orthorhombic Zr<sub>3</sub>ZnS (Cmcm)
functional: DFT (r2SCAN)
net magnetic moment μ: 0.00 μB per atom

T2-phase Nb<sub>5</sub>GeB<sub>2</sub>, (112) facet
functional: DFT (r2SCAN)
specific surface energy: 2.84 J m-2

thiospinel MgCr<sub>2</sub>S<sub>4</sub>
functional: hybrid DFT (HSE06)
Λ<sub>50</sub> at 300 K (phonon BTE, HSE06): 138.8 nm
4ph share of the total scattering rate of heat-carrying phonons at 300 K (HSE06 phonon BTE): 4.4 %

Ruddlesden-Popper Sr<sub>2</sub>TiO<sub>4</sub>
functional: Boltzmann equation in r²SCAN
fraction of the phonon thermal conductivity carried by interband tunneling at 300 K (r2SCAN BTE): 8.27 %
κ<sub>L</sub>,max/κ<sub>L</sub>,min (r2SCAN, 300 K): 1.31
lattice thermal conductivity along the least conductive direction at 300 K (r2SCAN): 4.99 W/(m·K)
mean relative phonon linewidth at 300 K (r2SCAN): 3.6 %
direction-averaged lattice contribution to the thermal conductivity at 300 K from Boltzmann transport theory at the r2SCAN level: 6.03 W/(m·K)
observed: Sr2TiO4 (I4/mmm): thermal conductivity = 2.9 W/(m K) (film, 200 nm, along c, 295 K, time-domain thermoreflectance)

Ag2InAlSe4 (I-4), temperature: 600, bands: hse06, carriers: holes, doping: 19
functional: r²SCAN's bands fitted to HSE06's (with spin-orbit coupling)
bandgap of the input band structure (HSE06 with SOC): 1.57 eV

orthorhombic Rb<sub>3</sub>In<sub>2</sub>Sb<sub>2</sub> (Immm), wavelength: 555, thickness: 200
functional: PBEsol, for the best-conducting or the mean polarisation
remark: above a zero of ε1 at 0.49 eV that is too damped to count
lowest plasmon energy (best-conducting or mean polarization): 8.67 eV

B20 RuGe
functional: DFT (r2SCAN)
volume per atom: 14.3 A^3/atom

cubic La<sub>3</sub>CuCl<sub>3</sub> (I4<sub>1</sub>32)
functional: r²SCAN+rVV10
remark: the magnetic order is undecided
net magnetic moment μ: 0.10 μB per atom

tetragonal ZrOTe (P4/nmm)
functional: hybrid DFT (HSE06)
hole density-of-states effective mass (HSE06): 0.51 m_0
hole Fermi surface complexity factor (HSE06): 1.3
smallest eigenvalue of the HSE06 hole effective mass tensor: 0.32 m_0
HSE06 hole effective mass along the heaviest direction: 1.52 m_0
minimum vertical separation between the two highest valence bands near the VBM (HSE06): 0.29 eV
assured hole Fermi surface complexity factor (HSE06): 1.3

orthorhombic DyTcFe (Imma), (011) facet
functional: DFT (r2SCAN)
specific surface energy: 1.74 J m-2

rhombohedral Cs<sub>3</sub>AgSe<sub>2</sub> (R-3c)
functional: full matrix elements in PBEsol, on HSE06's bands
electron mobility calculated with full electron–phonon matrix elements: 43 cm²/Vs

trigonal KScMo<sub>2</sub>O<sub>8</sub> (P-3m1)
functional: r²SCAN+rVV10
B<sub>0</sub>: 42 GPa

GaAlP2 (P-4m2)
functional: DFT (r2SCAN)
r2SCAN electronic dielectric constant: 8.31

orthorhombic La<sub>2</sub>ZnO<sub>4</sub> (Cmce)
functional: hybrid DFT (HSE06)
calculated band-gap energy: 3.28 eV

Pr2Cu5Al5 (Pmmm)
functional: DFT (r2SCAN)
G: 54 GPa
E: 137 GPa

rhombohedral Zr<sub>2</sub>NiAl<sub>3</sub> (R-3m)
functional: r²SCAN, intrinsic part, bands filled at 300 K
remark: without its moments
unconventional spin Hall conductivity (r²SCAN, spin polarisation along the spin flow): 112 ħ/e S/cm
r2SCAN SHC: 17 ħ/e S/cm